DFT results

When CrHf2N4Nb in I-4m2 is calculated with PET-OMat-S (machine-learned potential), the formation energy per atom is -1.2 eV/atom.

We ran GGA-PBEsol on F5GaGe in C2/c (in the unit cell of SnGaF5) and found that its calculated minimum direct band gap is 4.006 eV.

When CsK2Ag3C6 in C2/m is calculated with HSE, the formation energy per atom is 0.3 eV/atom.

When 1T-tantalum disulfide (+2% uniaxial deformation along [11-20], cell otherwise fixed) is calculated with HSE06+D3(BJ), the electronic density of states near the Fermi level (within about 0.2 eV) is 0.413 states/eV per atom and the average band velocity magnitude at EF is 6.718 10⁵ m/s.

We ran rev-vdW-DF2 on NSbSe in P21/c ((001) in-plane biaxial strain of +2%) and found that its calculated minimum direct band gap is 1.209 eV.

When AsCa2Ni3 in R-3m is calculated with PET-OMat-S (machine-learned potential), the C44 is 25.20 GPa, the Poisson's ratio νH in the Hill approximation is 0.309, the longitudinal acoustic velocity (polycrystalline average) is 4.828 km s⁻¹, the vt (polycrystal) is 2.537 km s⁻¹ and the Debye temperature from elastic wave velocities is 334.3 K.

When strontium plumbate (SrPbO3) in Pm-3m is calculated with r²SCAN, the volume is 15 Å^3/atom. When SrPbO3 (Pnma) is measured, the volume is 14.54 Å³/atom (diffraction).

When Co2PdNi4 in I4mm is calculated with EAM (force field), the bulk elastic modulus is 169 GPa.

We ran GW (G0W0@LDA) on AlAsInP in Pmm2 (+3% [001] uniaxial strain) and found that its calculated minimum direct band gap is 1.337 eV.

We ran HLE16 on CrI6MgRb in P312 (remark: doubtful) and found that its hole effective mass (harmonic mean over directions) is 1.303 mₑ.

We ran LDA on C3Ge2HfSi4 in Imm2 and found that its volume is 14 Å^3/atom.

When AsISr2 in R-3m is calculated with PET-OMat-S (machine-learned potential), the polycrystalline shear modulus in the Voigt-Reuss-Hill approximation is 15.49 GPa, the VRH Young's modulus is 38.55 GPa, the C11 is 51.80 GPa, the C12 is 14.15 GPa, the C13 is 14.63 GPa and the C33 is 38.04 GPa.

We ran GGA-PBEsol on AgNiRhRu in Cmm2 (in the unit cell of RuRhNiCu) and found that its electronic density of states near the Fermi level (within about 0.2 eV) is 1.209 states/eV per atom and its average band velocity magnitude at EF is 3.039 10⁵ m/s.

When CaCd2P2 in P-3m1 ((0001) in-plane biaxial strain of +2%) is calculated with GGA-PBEsol, the perpendicular strain ε⊥ along the (0001) normal is -1.369 %.

When Al3FeSc4 in P4/mmm (+2.4% (001) biaxial strain, out-of-plane dimension fixed) is calculated with GGA-PBEsol (remark: doubtful), the energy relative to the unstrained structure is 12.74 meV/atom.

When Cu6GaSb in Pmm2 (pressurized to 10 GPa) is calculated with LDA, the volume is 12 Å^3/atom.

When silver aluminium selenide (AgAlSe2) in Ama2 is calculated with GGA-PBEsol, the formation energy per atom is -0.5 eV/atom.

When AsSiTa in P3112 is calculated with rev-vdW-DF2, the volume is 16 Å^3/atom. As measured, AsSiTa (P4/nmm) has a volume of 16.03 Å³/atom (diffraction).

When F2FeMoO3 in Cmcm is calculated with r²SCAN, the largest single-site spin moment (m_max) is 3.690 Bohr magnetons.

We ran GGA-PBEsol on Mg4CoPd2Ag in R-3m (remark: not the ground state) and found that its formation energy per atom is -0.3 eV/atom.

When SrTi3O7 in P21/m (+2% uniaxial strain along [100]) is calculated with GLLB-SC, the calculated bandgap energy is 4.4 eV.

When Bi2O6U in P-3m1 (+3% (0001) biaxial strain, out-of-plane dimension fixed) is calculated with r²SCAN (remark: without LO-TO splitting), the highest phonon wavenumber at q = 0 (without LO–TO splitting) is 630 cm⁻¹.

When Co4Ni4Pt in I4/mmm (-1.2% [100] uniaxial strain) is calculated with r²SCAN, the electronic density of states near the Fermi level (within about 0.2 eV) is 0.824 states/eV per atom, the spin polarization P close to the Fermi level is -65.90 %, the largest single-site spin moment (m_max) is 1.955 Bohr magnetons, the energy relative to the unstrained structure is 1.510 meV/atom and the uniaxial stress (tension positive) is -3.606 GPa.

When B2Ru3U in P6/mmm is calculated with r²SCAN, the calculated bandgap energy is 0.0 eV.